Simulation summary

Formula; Symmetry; System; Method; Result; measured
La2MnO4; I4/mmm; -; DFT (PBEsol); "electronic DOS in a window of about ±0.4 eV centered on the Fermi energy 0.293 states/eV per atom; spin polarization near the Fermi level -55.55 %; largest single-site spin moment (m_max) 3.182 Bohr magnetons"; -
KAlTe2; P42/m; -3% biaxial strain in the (001) plane; mBJ; effective mass of electrons 1.02 mₑ; -
RuPtCuAl6; P4mm; -; DFT (r2SCAN); E_form -0.44 eV atom⁻¹; -
SrO2; I4/mmm; at 12 GPa; hybrid DFT (HSE06); "calculated min. direct gap 4.508 eV; reciprocal of the direction-averaged inverse hole effective mass 2.141 mₑ"; -
RbAsBr4; C2; -; DFT (r2SCAN); E_form -1.10 eV atom⁻¹; -
VCoGe2; P4/nmm; +0.5% biaxial strain in the (001) plane; DFT (PBEsol); V/N 13.3 A^3/atom; -
Mg3Al2Se6; R3; -; hybrid DFT (HSE06); V/N 26.5 A^3/atom; -
PtSi; Pmmn; -; hybrid DFT (HSE06); E_form -0.66 eV atom⁻¹; PtSi (Pnma): formation enthalpy -120 kJ/mol (298.15 K)
Rb2PdNiH6; P-3m1; -; MACE-MPA-0 (machine-learned potential); "Hill-averaged shear modulus GH 13.75 GPa; aggregate Young's modulus Y (VRH) 35.50 GPa; elastic modulus C11 35.99 GPa; elastic modulus C12 15.93 GPa; elastic modulus C13 7.29 GPa; elastic modulus C33 161.9 GPa"; -
Mo2CoGe; F-43m; -; DFT (r2SCAN); E_form 0.14 eV atom⁻¹; -
K2NiH4; I4/mmm; -; PET-OMat-S (machine-learned potential); bulk modulus B0 15 GPa; -
CO2; R-3m; at 1 GPa; PBEsol+D4; V/N 13.3 A^3/atom; CO2 (Pa-3) at ambient pressure: volume 14.82 Å³/atom (150 K, diffraction)
Mg6SnO8; Fm-3m; +1.5% biaxial strain in the (001) plane, other dimensions held; r2SCAN0; calculated band gap Eg 6.57 eV; -
Zr2CoN2; I4/mmm; -; DFT (r2SCAN); V/N 12.0 A^3/atom; -
Ag6ZnGa; P-6m2; -; DFT (PBEsol); "power reflection coefficient at 589 nm 81.49 %; optical constant n at 589 nm 0.925; extinction coefficient at 589 nm 4.035; extinction coefficient at 193 nm 1.531"; -
La3Ni4Ga2; C2/m; -; DFT (PBEsol); electronic DOS in a window of about ±0.2 eV centered on the Fermi energy 0.787 states/eV per atom; -